| Compound | Space group | Case | Functional | Calculated band gap [eV] | expt. |
|---|---|---|---|---|---|
| bcc iron | Im-3m, no. 229 | +1.5% uniaxial strain parallel to [110] | GGA-PBEsol | 0.00 | unstrained Fe (Im-3m): band gap 0 eV (a metal, no gap) |
| hafnium diselenide | P4₂/nmc, no. 137 | - | GGA-PBE | 0.17 | HfSe2 (P-3m1): band gap 1.1 eV |
| dibarium silicide | Fm-3m, no. 225 | +1.5% (001) biaxial strain | GGA-PBEsol | 0.00 | - |
| α-titanium nitride bromide | - | -1.5% uniaxial strain parallel to [001] | vdW-DF-C09 | 0.53 | - |
| Ni₃In₂Sb₂ | Cm, no. 8 | -1.5% (010) biaxial strain | GGA-PBE | 0.00 | - |
| Pb₅C₄Ge | R3m, no. 160 | - | r2SCAN+rVV10 | 0.00 | - |
| AlIn3N4 | Cm | -1.5% biaxial strain in the (010) plane | r²SCAN | 0.92 | - |
| Pb₄Zr₂Sb₂O₁₃ | Imm2, no. 44 | -3.6% uniaxial strain parallel to [100] | rSCAN | 1.82 | - |
| Ti₄V₄CN₇ | Amm2, no. 38 | - | GGA-PBE | 0.00 | - |
| SbGa3N2P2 | Pm | at 20 GPa | r2SCAN+rVV10 | 0.00 | - |
| InGa₃Se₄ | P3m1, no. 156 | -1.5% (0001) biaxial strain | r²SCAN | 1.33 | - |
| KIn₂CAs | P4mm, no. 99 | cell parameters taken from KIn₂CP | GGA-PBE | 0.00 | - |
| magnesia | - | 2D form | HSE | 4.30 | - |
| In₃AlO₆ | R3, no. 146 | - | MS2 | 1.76 | - |
| trilithium phosphate | Pmn2₁, no. 31 | cell parameters taken from Li₃VO₄ | PBEsol+D3(BJ) | 5.45 | unstrained Li3PO4 (Pnma): optical gap 8.16 eV (single crystal, 293 K, optical absorption edge at K = 100 cm-1) |
| SiGe | Pmma | - | GGA-PBE | 0.27 | Si0.5Ge0.5 (alloy, amorphous): optical gap 1.45 eV (film, hydrogenated a-Si,Ge:H, about 50 at.% Ge, glow discharge, Tauc plot) |